Computed values

- 3C-SiC in No. 216: GGA-PBEsol theoretical electronic band gap 1.3 eV; vs measured: band gap 2.36 eV (3C, approximate)
- Li2TiGeO5 in P4/nmm: r2SCAN meta-GGA theoretical electronic band gap 4.1 eV
- (100)-oriented PbSn4Se5 surface in No. 139, thickness t = 6.3 Å: HSE03 theoretical electronic band gap 0.0 eV
- (101)-oriented YCo2B2 surface in No. 139, thickness t = 6.6 Å: GGA-PBE theoretical electronic band gap 0.0 eV
- MoW2O9 in No. 65: r²SCANh theoretical electronic band gap 1.1 eV
- (110)-oriented TaTiC2 surface in No. 123, thickness t = 6.6 Å: GGA-PBE theoretical electronic band gap 0.0 eV
- HfSnS4 in No. 8: PBE+D3(BJ) theoretical electronic band gap 1.1 eV
- (110)-oriented LaSO surface in No. 64, thickness t = 10.7 Å: revTPSS theoretical electronic band gap 2.0 eV; vs measured: LaSO (Cmce): optical gap 2.56 eV (the onset of absorption within the sulphur pairs, at an unstated temperature, by diffuse reflectance, on a powder)
- (11-20)-oriented ZnSiN2 surface in No. 160, thickness t = 4.6 Å: vdW-DF-cx theoretical electronic band gap 1.0 eV
- CdI2-type SnSe2: DFT-LDA theoretical electronic band gap 0.2 eV; vs measured: band gap 1.0 eV (n-type)
- Li3AlGa2S6 in No. 5, sheet, 1-layer: HSE06@PBE theoretical electronic band gap 3.8 eV
- NaLi5MnCl8 in No. 71: HSE06 hybrid DFT theoretical electronic band gap 5.5 eV